Calculated properties

Task: estimate the HSEsol result for tetragonal La-Ga compound La3Ga2 in I4/mmm (+3% biaxial strain in the (001) plane, other dimensions held) (remark: without LO-TO splitting).
Answer: highest-frequency Γ mode without LO–TO splitting 114 cm⁻¹

Q: What does GGA-PBEsol give for rhombohedral Sn7Se5Te2 in R-3m (remark: without LO-TO splitting)?
A: The highest-frequency Γ mode without LO–TO splitting is 151 cm⁻¹.

Task: estimate the GGA-PBEsol result for rhombohedral rubidium iridium sulfide (RbIrS2) in R-3m (on the lattice of KIrS2).
Answer: low-frequency dielectric constant 10.9

Q: What does r²SCAN give for monoclinic ordered Mo0.75W0.25O3 in Cm (-1.2% biaxial strain in the (001) plane)?
A: The lowest zone-centre optic mode frequency (negative when imaginary) is -90.07 cm⁻¹.

Q: What does GGA-PBEsol give for monoclinic calcium palladium oxide (CaPdO3) in C2/m (remark: without LO-TO splitting)?
A: The highest-frequency Γ mode without LO–TO splitting is 629 cm⁻¹.

Q: What does HSE give for monoclinic copper niobium oxide (CuNbO3) in C2/m (+2% biaxial strain in the (001) plane) (remark: without LO-TO splitting)?
A: The highest-frequency Γ mode without LO–TO splitting is 933 cm⁻¹.

Q: What does MACE-MPA-0 (machine-learned potential) give for triclinic Ca2Si3GeO10 in P-1?
A: The volume is 10.8 Å³/atom.

In experiments on RuAl2 (Fddd), the band gap is 0.3 eV (polycrystal, 95% dense, Arrhenius fit of resistivity above 500 K).
Q: What does rSCAN give for orthorhombic Ru-Al compound RuAl2 in Cmcm?
A: The calculated band gap is 0.00 eV.

Task: estimate the HSE result for trigonal CMo2 in P-3m1 (-1.5% biaxial strain in the (10-10) plane).
Answer: volume 12.0 Å³/atom

Q: What does PET-OMat-S (machine-learned potential) give for tetragonal ZnAg2SiTe4 in I-4?
A: The isotropic shear modulus μ (Hill approximation) is 15.90 GPa, the E_VRH is 42.27 GPa, the C11 is 56.74 GPa, the C12 is 35.08 GPa, the C13 is 34.56 GPa and the C33 is 50.19 GPa.

Task: estimate the optPBE-vdW result for hexagonal tantalum iridium germanide (TaIrGe) in P-62m.
Answer: volume 16.0 Å³/atom

Q: What does HISS give for rhombohedral In7PAs6 in R3m?
A: The calculated minimum vertical band gap is 0.924 eV and the directionally averaged hole effective mass (harmonic mean) is 0.121 m_e.

Task: estimate the mBEEF result for trigonal PdRbO6Br in P312.
Answer: electron effective mass 1.96 m_e

Q: What does r²SCAN give for monoclinic hafnium zirconium carbide (Hf2ZrC) in C2/m?
A: The N(E) within ~0.4 eV of EF is 0.777 states/eV per atom, the max. Γ phonon freq. (computed cell) is 589.4 cm⁻¹ and the mixing energy relative to Zr3C and Hf3C in the Immm structure is 14.43 meV/atom.

Q: What does PBEsol+U give for cubic ZrMnF6 in Fm-3m (+1% biaxial strain in the (001) plane)?
A: The net spin moment is 0.62 Bohr magnetons per atom.

Task: estimate the r²SCAN+D4 result for rhombohedral ordered In0.5Ga0.5Te in R-3m.
Answer: volume 27.3 Å³/atom